Simulation summary

With PBE+U, we obtain for Li5Mn3Si2O10 in P1 a lattice parameter along the a axis of 5.130 angstrom, a unit cell dimension b of 5.183 angstrom and a lattice parameter c of 7.606 angstrom.
With GGA-PBEsol, we obtain for ScIn3O6 in R3 a lattice parameter along the a axis of 5.464 angstrom, a lattice parameter c of 14.50 angstrom, a density ρ of 6.449 g/cm^3, an avg. NN distance rNN of 2.104 angstrom, a smallest first-neighbour distance of indium of 2.127 angstrom and a largest In–ligand distance in the first coordination shell of 2.273 angstrom.
As measured, Tl2Cu2SnS4 (Ibam) has a = 5.379, b = 11.268, c = 13.413 Å (175 K, diffraction, on the paper's own axes). Calculations on Tl2Cu2SnS4 in Ibam (+2.4% biaxial strain in the (100) plane) with GGA-PBEsol yield a lattice parameter along the a axis of 5.073 angstrom, a unit cell dimension b of 11.58 angstrom, a lattice parameter c of 13.68 angstrom, a density ρ of 6.467 g/cm^3, an avg. NN distance rNN of 2.500 angstrom and a smallest first-neighbour distance of sulfur of 2.282 angstrom.
When unstrained WC (P-6m2) is measured, the density is 15.8 g/cm³ (ceramic, sintered). Calculations on tungsten carbide in P63mc (+1.2% biaxial strain in the (0001) plane) with LDA yield a lattice parameter along the a axis of 3.567 angstrom, a lattice parameter c of 8.511 angstrom, a density ρ of 13.87 g/cm^3, an avg. NN distance rNN of 2.052 angstrom, a smallest first-neighbour distance of carbon of 2.043 angstrom and a largest C–ligand distance in the first coordination shell of 2.146 angstrom.
Calculations on ZrTa4W3C8 in R3m (-2.4% biaxial strain in the (0001) plane) with GGA-PBEsol yield a lattice parameter along the a axis of 3.061 angstrom, a lattice parameter c of 62.69 angstrom, a density ρ of 14.33 g/cm^3, an avg. NN distance rNN of 2.179 angstrom, a smallest first-neighbour distance of tungsten of 2.147 angstrom and a largest W–ligand distance in the first coordination shell of 2.200 angstrom.
Calculations on CdMnSe2 in Cm (+1.5% uniaxial strain along [001]) with GGA-PBEsol yield a lattice parameter along the a axis of 7.190 angstrom, a unit cell dimension b of 4.180 angstrom, a lattice parameter c of 7.348 angstrom, a density ρ of 5.210 g/cm^3, an avg. NN distance rNN of 2.521 angstrom and a smallest first-neighbour distance of cadmium of 2.615 angstrom.
Calculations on Ti2CoCu in P4/mmm with GGA-PBEsol yield a lattice parameter along the a axis of 2.925 angstrom, a lattice parameter c of 6.231 angstrom, a density ρ of 6.796 g/cm^3 and an avg. NN distance rNN of 2.569 angstrom.
Calculations on ordered Sn0.375Ge0.625 in Pm with r²SCAN yield a lattice parameter along the a axis of 6.018 angstrom, a unit cell dimension b of 4.256 angstrom, a lattice parameter c of 17.05 angstrom, a density ρ of 5.473 g/cm^3, an avg. NN distance rNN of 2.547 angstrom and a lattice angle β of the conventional cell of 90.05 °.